| crystal | symmetry | system | expt. | method | result |
|---|---|---|---|---|---|
| W$_2$O$_5$Br$_2$ | C2/m | - | - | r²SCANh | V/N 19.0 A^3/atom |
| Ba$_2$FeCrO$_5$ | P4/nmm | - | - | r²SCAN+U | V/N 14.2 A^3/atom |
| Ba3LaCuAs4 | Pmmn | no spin | - | r2SCAN | mass density 5.37 g/cm³; cohesive energy 4.02 eV per atom |
| niobium monofluoride (NbF) | Cmmm | - | - | r2SCAN | net spin moment 0.00 μB per atom |
| Mg$_3$Mn$_2$O$_5$ | R-3m | - | - | r²SCAN+U | calculated energy band gap 3.01 eV |
| MnSc2S4 | Imma | - | MnSc2S4 (Fd-3m): volume 21.30 Å³/atom (diffraction) | r2SCAN | V/N 21.7 A^3/atom |
| Ba$_2$SnF$_8$ | C2/m | - | - | r2SCAN | mean discharge potential against lithium with a lower cut-off of 1.5 V 2.78 V; lithium storage capacity with a lower cutoff voltage of 1.5 V 197 mAh/g; volumetric change when discharged against lithium to a 1.5 V cut-off -4 % |
| Sb$_2$B$_9$N$_9$HBr$_3$ | C2 | - | - | r²SCAN+rVV10 | mass density 3.38 g/cm³; E$_{compound}$ − E$_{competing}$ phases 51 meV per atom; cohesive energy 5.79 eV per atom |
| beta-selenium dioxide | - | - | - | diffusion Monte Carlo on cohesion (with LDA's fixed nodes) | cohesive energy E$_{coh}$ from diffusion quantum Monte Carlo 3.26 eV per atom |
| Cd$_2$AlAsS$_2$ | Imm2 | - | - | r²SCAN+rVV10 | G 23 GPa; Young modulus 62 GPa |
| NaScGaZr2N5 | P3m1 | - | - | r2SCAN | ΔE$_f$ -1.48 eV per atom |
| NiSnSb$_2$S$_6$ | C2/m | - | - | r²SCAN+rVV10 | V/N 20.7 A^3/atom |
| Mn$_3$FeGe$_3$ | Cmc2$_1$ | - | - | r2SCAN | site magnetic moment (max.) 3.43 Bohr magnetons; saturation magnetization 1.27 T; absolute DOS spin polarization at E$_F$ 10 %; energetic preference for ferromagnetism over the lowest-lying alternative ordering 7 meV per magnetic atom |
| ferric oxide (Fe$_2$O$_3$) | Imma | - | Fe2O3 (hematite, R-3c): bulk modulus 203 GPa (298 K) | r²SCAN+U | bulk modulus B$_0$ 170 GPa |
| Hg$_2$Se | R-3m | - | - | r²SCAN+rVV10 | net spin moment 0.00 μB per atom |
| Ti$_2$GaB$_2$ | P-6m2 | - | - | r2SCAN | V/N 11.8 A^3/atom |
| FeCN$_4$H$_7$S | P-1 | - | - | r²SCAN+rVV10 | mass density 1.90 g/cm³; E$_{compound}$ − E$_{competing}$ phases 65 meV per atom; cohesive energy 3.93 eV per atom |
| InAlSn3N4 | R3m | - | - | r²SCAN+rVV10 | mass density 6.49 g/cm³; E$_{compound}$ − E$_{competing}$ phases 120 meV per atom; cohesive energy 4.29 eV per atom; density of states at the Fermi energy 0.11 per eV per atom |
| Ce$_3$EuErN$_5$ | C2/m | - | - | r2SCAN | V/N 15.9 A^3/atom |
| ScCrF6 | Fm-3m | - | - | r²SCAN+U | bulk modulus B$_0$ 110 GPa |
| LiMnF$_4$ | I4$_1$md | - | - | r²SCAN+U | V/N 11.1 A^3/atom |
| RhSiSe3Cl | Cm | - | - | r²SCAN+rVV10 | V/N 23.7 A^3/atom |
| Rb$_6$NiPd$_2$Cr$_6$Te$_{12}$ | Fmmm | - | - | r²SCAN+rVV10 | G 10 GPa; Young modulus 26 GPa |
| CuSiO3 | Pmc21 | - | - | r²SCAN+U | ΔE$_f$ -2.15 eV per atom |